First-principles data

NbVW2 (Immm) by r²SCAN, for the best-conducting or the mean polarisation (remark: above a zero of ε1 at 2.37 eV that is too damped to count) → lowest plasmon energy ħω_p (highest-conductivity or averaged polarization) 15.30 eV
Mn2VGe3 (No. 65), (110) slab by r²SCAN → E_surf 1.28 J m-2
HgCaO2 (No. 166), temperature: 300, bands: hse06, carriers: electrons, doping: 19 by strained cells' levels (r²SCAN, without spin-orbit coupling) → electron deformation potential 2.6 eV
Ga3SiCN3 (No. 6) by r²SCAN → high-frequency dielectric constant 5.62, minimum optical phonon frequency at q = 0 148 cm-1, highest zone-centre phonon wavenumber with the longitudinal-optical (LO) correction 894 cm-1, mean infrared-active phonon frequency 542 cm-1
Hf4UN6 (No. 63) by r²SCAN+rVV10 → hyperbolic window width ΔE 0.00 eV, chroma √(a*² + b*²) 23, lightness index L* 55, CIE a* 20, b* 10, lowest of the three principal plasma energies 1.71 eV
MgY3N (No. 221) by r²SCAN, from the Fermi surface → ⟨ħω_p⟩ 1.82 eV
ScCu2P2 (P-3m1) by isotropic Eliashberg theory in r²SCAN → r2SCAN superconducting transition temperature from isotropic Eliashberg theory including any spin-orbit correction 0.0 K
Sc2CdO2 (No. 139) by r²SCAN → B0 93 GPa
GaAuLi2 (No. 216) by r²SCAN → magnetic moment 0.00 Bohr magnetons per atom
CdBeSe2 (I-42d), temperature: 300 by Boltzmann equation in PET-MAD, on a structure that the potential relaxed and DFT didn't → average κL at 300 K (MLIP, BTE) 7.62 W m-1 K-1, lattice thermal conductivity along the most conductive direction at 300 K from the Boltzmann transport equation with a machine-learned potential 8.11 W m-1 K-1, LTC in the most thermally resistive direction at 300 K from the phonon Boltzmann equation with MLIP force constants 6.63 W m-1 K-1, κL,max/κL,min at 300 K (MLIP, BTE) 1.22, mean lattice contribution to the thermal conductivity at 300 K with all elements monoisotopic (Boltzmann equation, machine-learnt potential) 7.87 W m-1 K-1, average phonon linewidth-to-frequency ratio at 300 K from the Boltzmann transport equation with a machine-learned interatomic potential 0.85 %
scheelite-type ZrGeO4 by r²SCAN+rVV10 → maximum acousto-optic figure of merit M2 for longitudinal waves 1.26 10⁻¹⁵ s³/kg, highest value of the Brillouin figure n⁷p²/(ρv) 57.0 10⁻⁹ m² s/kg, dn_avg/dP -1.15 10⁻³ per GPa, largest stress-optical coefficient 5.18 per TPa
Ti2Sc2N3 (No. 166) by r²SCAN → B0 200 GPa
ordered Ga0.875Al0.125P (No. 216) by r²SCAN → E_form -0.55 eV atom⁻¹
K4GeSe4 (No. 218) by TASK → calculated Eg^dir − Eg (TASK) 0.01 eV
AlGa2N3 (No. 44) by r²SCANh → calculated direct band gap 3.74 eV, calculated band gap in the presence of spin-orbit coupling 3.74 eV, crystallographic density Dx 5.26 g/cm3, formation energy with respect to competing phases 14 meV/atom; vs measured: AlGa2N3 (alloy, P63mc): band gap 4.09 eV (film, photoluminescence peak)
NiV8 (No. 139) by r²SCAN → G 58 GPa, tensile modulus 158 GPa